Simulation summary

- AgHgI2 (space group P3m1): r2SCAN cell volume per atom 40.0 Å3/atom
- AuCu5I6 (space group P3m1), +1% biaxial strain in the (11-20) plane: MACE-MPA-0 (machine-learned potential) cell volume per atom 29.4 Å3/atom
- 2H-niobium(IV) selenide (space group P63/mmc): GFN1-xTB (tight binding) cell volume per atom 17.8 Å3/atom; vs measured: volume = 21.44 Å³/atom (diffraction)
- MgGeO2 (space group P4/nmm): rev-vdW-DF2 cell volume per atom 13.5 Å3/atom
- CrTiHfN3 (space group P3m1), +1% biaxial strain in the (0001) plane: PBE cell volume per atom 10.2 Å3/atom
- ferroelectric LiNbO3 (space group R3c): PET-MAD-S 1.6 (machine-learned potential) cell volume per atom 10.5 Å3/atom; vs measured: volume = 10.62 Å³/atom (293 K, diffraction)
- W2Mo2S7Se (space group P3m1), at 1 GPa: r2SCAN+D3(BJ) cell volume per atom 17.9 Å3/atom
- GaVS2Se2 (space group P2/m): PBE+D3(BJ) cell volume per atom 19.2 Å3/atom
- Ga3PAsSb (space group Imm2): PBE cell volume per atom 24.7 Å3/atom
- Mg3Zn3SSe5 (space group Cm), +1.5% biaxial strain in the (001) plane: PET-OMAD-S (machine-learned potential) cell volume per atom 24.1 Å3/atom
- MgSiN2 (space group R3m): SCAN cell volume per atom 10.7 Å3/atom
- WPN3 (space group Amm2): PBEsol cell volume per atom 13.3 Å3/atom
- In (space group Im-3m): r2SCAN cell volume per atom 26.6 Å3/atom; vs measured: In (I4/mmm): volume = 26.14 Å³/atom (diffraction)
- RuNiGe2 (space group P4/mmm), +3% biaxial strain in the (001) plane: SevenNet-0 (machine-learned potential) cell volume per atom 14.1 Å3/atom
- GeSn2N4 (space group Pm): PET-OMat-S+D3(BJ) (machine-learned potential) cell volume per atom 14.9 Å3/atom
- TaAl2 (space group Cmmm): r2SCAN cell volume per atom 15.9 Å3/atom
- HfZr2TiSi4 (space group Pm), +2.4% biaxial strain in the (100) plane: MACE-MPA-0 (machine-learned potential) cell volume per atom 17.4 Å3/atom
- GaAlAs2 (space group Cm), +1.6% biaxial strain in the (100) plane: GFN1-xTB (tight binding) cell volume per atom 23.3 Å3/atom
- SrMn2P2O8 (space group P-3): PBE+U cell volume per atom 15.5 Å3/atom
- W2MoReS8 (space group Imm2), -3.6% uniaxial strain along [100]: optB88-vdW cell volume per atom 18.1 Å3/atom
- Sb2AlP2As (space group Cm): LDA cell volume per atom 26.3 Å3/atom
- SnCSi6 (space group R3m): revPBE cell volume per atom 19.4 Å3/atom
- MgSnO2 (space group Imma): LDA cell volume per atom 16.0 Å3/atom
- RbPbI2Br (space group Pmmm): PET-MAD-S 1.6 (machine-learned potential) cell volume per atom 44.7 Å3/atom
- AlB3P4 (space group P-43m): LDA cell volume per atom 13.4 Å3/atom
- ordered Sn0.5Si0.5C (space group R3m): PET-OMat-S (machine-learned potential) cell volume per atom 13.4 Å3/atom
- Li2MgSn (space group Fm-3m): PET-MAD-S 1.6 (machine-learned potential) cell volume per atom 18.1 Å3/atom
- TaWSe2Te2 (space group P3m1): rev-vdW-DF2 cell volume per atom 23.8 Å3/atom
- TiVW2N2 (space group C2221): PET-OMat-S (machine-learned potential) cell volume per atom 11.9 Å3/atom
- HfTi3O8 (space group Pm): SevenNet-l3i5 (machine-learned potential) cell volume per atom 18.0 Å3/atom
- CoNiTe2 (space group P-3m1), -1% uniaxial strain along [0001]: PBE cell volume per atom 18.0 Å3/atom
- hexagonal tungstia (space group P6/mmm), at 8 GPa: MACE-MPA-0 (machine-learned potential) cell volume per atom 15.0 Å3/atom; vs measured: WO3 (P6/mmm) at ambient pressure: volume = 14.99 Å³/atom (diffraction)